| Crystal | Symmetry | System | Theory | Remark | Result | experiment |
|---|---|---|---|---|---|---|
| SbO | Pm-3m | - | MACE-MPA-0 (machine-learned potential) | - | Hill shear modulus 28.31 GPa; aggregate Young's modulus Y (VRH) 78.75 GPa; elastic modulus C11 181.0 GPa; elastic modulus C12 90.07 GPa; elastic modulus C44 20.41 GPa; VRH Poisson's ratio 0.391 | - |
| Pd6Ge2Si | P-6 | - | PET-OMat-S (machine-learned potential) | - | Hill shear modulus 30.92 GPa; aggregate Young's modulus Y (VRH) 86.62 GPa; elastic modulus C11 178.9 GPa; elastic modulus C12 121.5 GPa; elastic modulus C13 139.6 GPa; elastic modulus C33 149.1 GPa | - |
| IrCo3Si4 | R3 | - | GFN1-xTB (tight binding) | - | Hill shear modulus 63.48 GPa; aggregate Young's modulus Y (VRH) 169.6 GPa; elastic modulus C11 261.6 GPa; elastic modulus C12 137.4 GPa; elastic modulus C13 129.2 GPa; elastic modulus C33 236.9 GPa | - |
| CdHgS2 | P-4m2 | - | RPBE | - | Hill shear modulus 15.62 GPa; aggregate Young's modulus Y (VRH) 42.22 GPa; elastic modulus C11 73.59 GPa; elastic modulus C12 26.99 GPa; elastic modulus C13 41.61 GPa | - |
| Zn4SeTe3 | I-42m | - | PET-MAD-S 1.6 (machine-learned potential) | - | Hill shear modulus 25.00 GPa; aggregate Young's modulus Y (VRH) 64.22 GPa; elastic modulus C11 71.14 GPa; elastic modulus C12 38.78 GPa; elastic modulus C13 38.93 GPa; elastic modulus C33 71.53 GPa | - |
| GePb2C2 | R3m | - | PET-OMAD-S (machine-learned potential) | - | Hill shear modulus 23.87 GPa; aggregate Young's modulus Y (VRH) 64.32 GPa; elastic modulus C11 166.3 GPa; elastic modulus C12 53.69 GPa; elastic modulus C13 22.91 GPa; elastic modulus C33 116.8 GPa | - |
| zinc-blende CdS | F-43m | - | PET-OMAD-S (machine-learned potential) | - | Hill shear modulus 16.51 GPa; aggregate Young's modulus Y (VRH) 45.37 GPa; elastic modulus C11 72.12 GPa; elastic modulus C12 53.97 GPa; elastic modulus C44 24.63 GPa | CdS (P63mc): shear modulus = 15 GPa, Young's modulus = 45 GPa |
| MoCrC2Se2 | P2/m | - | SevenNet-0 (machine-learned potential) | - | Hill shear modulus 22.85 GPa; aggregate Young's modulus Y (VRH) 63.89 GPa | - |
| NiPt | Pm-3m | - | EAM (force field) | doubtful: the cell is unstable against strain in DFT | Hill shear modulus 36.76 GPa; aggregate Young's modulus Y (VRH) 104.1 GPa; elastic modulus C11 215.8 GPa; elastic modulus C12 202.6 GPa; elastic modulus C44 93.24 GPa; VRH Poisson's ratio 0.416 | - |
| NaBiTe2 | Fdd2 | - | MACE-MPA-0 (machine-learned potential) | - | Hill shear modulus 11.60 GPa; aggregate Young's modulus Y (VRH) 28.52 GPa; total energy with respect to the P4/mmm structure -75.04 meV/atom; VRH Poisson's ratio 0.229; speed of sound (longitudinal, polycrystalline) 2.367 km/s; S-wave velocity of the polycrystalline material 1.403 km/s | - |
| HfNbN2 | P4/mmm | - | MACE-MPA-0 (machine-learned potential) | - | Hill shear modulus 93.86 GPa; aggregate Young's modulus Y (VRH) 254.5 GPa; elastic modulus C11 416.9 GPa; elastic modulus C12 292.3 GPa; elastic modulus C13 169.5 GPa; elastic modulus C33 546.1 GPa | - |
| KNa4LiSb2 | R-3m | - | SevenNet-0+D3(BJ) (machine-learned potential) | - | Hill shear modulus 8.59 GPa; aggregate Young's modulus Y (VRH) 22.58 GPa; elastic modulus C11 37.29 GPa; elastic modulus C12 18.25 GPa; elastic modulus C13 11.91 GPa; elastic modulus C33 28.22 GPa | - |
| TiPtSi | F-43m | fixed TiNiSi cell | DFT (PBEsol) | - | Hill shear modulus 88.17 GPa; aggregate Young's modulus Y (VRH) 244.4 GPa; elastic modulus C11 435.8 GPa; elastic modulus C12 316.8 GPa; elastic modulus C44 114.8 GPa | - |
| ZnN2H4S | P21 | - | PET-OMAD-S (machine-learned potential) | - | Hill shear modulus 17.63 GPa; aggregate Young's modulus Y (VRH) 44.09 GPa; VRH Poisson's ratio 0.250; speed of sound (longitudinal, polycrystalline) 4.420 km/s; S-wave velocity of the polycrystalline material 2.550 km/s; elastic Debye temperature θ_D 392.4 K | - |
| Co3Pt2Pd2 | I4/mmm | - | PET-OMat-S (machine-learned potential) | - | Hill shear modulus 75.03 GPa; aggregate Young's modulus Y (VRH) 199.1 GPa; elastic modulus C11 333.9 GPa; elastic modulus C12 101.6 GPa; elastic modulus C13 156.4 GPa; elastic modulus C33 237.0 GPa | - |
| cubic CaTiO3 | Pm-3m | - | DFT (PBE) | - | Hill shear modulus 103.9 GPa; aggregate Young's modulus Y (VRH) 260.5 GPa; elastic modulus C11 332.6 GPa; elastic modulus C12 97.86 GPa; elastic modulus C44 95.81 GPa | CaTiO3 (Pnma): shear modulus = 106 GPa (ultrasonic interferometry) |
| LaInTe3 | P3m1 | - | PBE+D3(BJ) | - | Hill shear modulus 10.88 GPa; aggregate Young's modulus Y (VRH) 29.25 GPa; elastic modulus C11 48.48 GPa; elastic modulus C12 23.89 GPa; elastic modulus C13 25.17 GPa | - |
| ZnSiSe3 | R3c | - | DFT (PBE) | - | Hill shear modulus 8.84 GPa; aggregate Young's modulus Y (VRH) 25.29 GPa; elastic modulus C11 102.3 GPa; elastic modulus C12 67.50 GPa; elastic modulus C13 31.06 GPa; elastic modulus C33 94.27 GPa | - |
| Sc2AlY3N6 | P2/m | - | PET-OMat-S (machine-learned potential) | - | Hill shear modulus 106.7 GPa; aggregate Young's modulus Y (VRH) 264.1 GPa; VRH Poisson's ratio 0.237; speed of sound (longitudinal, polycrystalline) 7.795 km/s; S-wave velocity of the polycrystalline material 4.574 km/s; elastic Debye temperature θ_D 647.2 K | - |
| Cd2InVO6 | C2/m | - | MACE-MPA-0 (machine-learned potential) | - | Hill shear modulus 64.06 GPa; aggregate Young's modulus Y (VRH) 169.6 GPa; VRH Poisson's ratio 0.324; speed of sound (longitudinal, polycrystalline) 6.083 km/s; S-wave velocity of the polycrystalline material 3.105 km/s; elastic Debye temperature θ_D 450.4 K | - |
| SbInSe2Te | R3m | - | SevenNet-0+D3(BJ) (machine-learned potential) | - | Hill shear modulus 5.63 GPa; aggregate Young's modulus Y (VRH) 16.17 GPa; elastic modulus C11 52.98 GPa; elastic modulus C12 41.67 GPa; elastic modulus C13 35.10 GPa; elastic modulus C33 51.80 GPa | - |
| Zn2STe | P3m1 | - | PET-MAD-S 1.6+D3(BJ) (machine-learned potential) | - | Hill shear modulus 27.94 GPa; aggregate Young's modulus Y (VRH) 72.68 GPa; elastic modulus C11 98.81 GPa; elastic modulus C12 42.73 GPa; elastic modulus C13 35.98 GPa; elastic modulus C33 121.1 GPa | - |
| LuScO3 | R3m | - | MACE-MPA-0 (machine-learned potential) | - | Hill shear modulus 61.53 GPa; aggregate Young's modulus Y (VRH) 162.8 GPa; elastic modulus C11 239.5 GPa; elastic modulus C12 136.1 GPa; elastic modulus C13 101.0 GPa; elastic modulus C33 228.6 GPa | - |
| YSc2N3 | P-3m1 | - | DFT (PBEsol) | doubtful | Hill shear modulus 147.1 GPa; aggregate Young's modulus Y (VRH) 352.7 GPa; elastic modulus C11 387.1 GPa; elastic modulus C12 99.94 GPa; elastic modulus C13 95.90 GPa; elastic modulus C33 401.7 GPa | - |